First-principles data

## CaLu2O4 [Pnma]
hybrid DFT (HSE06) results
computed E_g^dir: 5.35 eV

## GeSi9 [#160]
HSE06+D3 results
computed E_g^dir: 2.18 eV
computed electronic band gap E_g with SOC included: 0.99 eV
D_calc: 2.73 g/cm^3
energy relative to the most stable decomposition products: 6 meV/atom

## BaSnN2 [#166]
hybrid DFT (HSE06) results
computed E_g^dir: 1.94 eV
computed electronic band gap E_g with SOC included: 1.79 eV

## chalcopyrite ZnSiP2
DFT (r2SCAN) results
computed E_g^dir: 1.56 eV
experiment: smallest direct gap 3.03 eV (80 K, thermoreflection)

## ThOs2P2 [#154]
hybrid DFT (HSE06) results
computed E_g^dir: 0.72 eV
computed electronic band gap E_g with SOC included: 0.61 eV

## chalcopyrite-type AgFeS2
hybrid DFT (HSE06) results
computed E_g^dir: 2.12 eV
computed electronic band gap E_g with SOC included: 1.87 eV
experiment: AgFeS2 (I-42d): band gap 0.88 eV (nanostructure, optical measurements on nanowire ensembles)

## Al3VO6 [P2]
hybrid DFT (HSE06) results
computed E_g^dir: 2.83 eV

## TaIrSn [#216]
hybrid DFT (HSE06) results
computed E_g^dir: 2.33 eV
experiment: smallest direct gap 2.4 eV (powder, diffuse reflectance)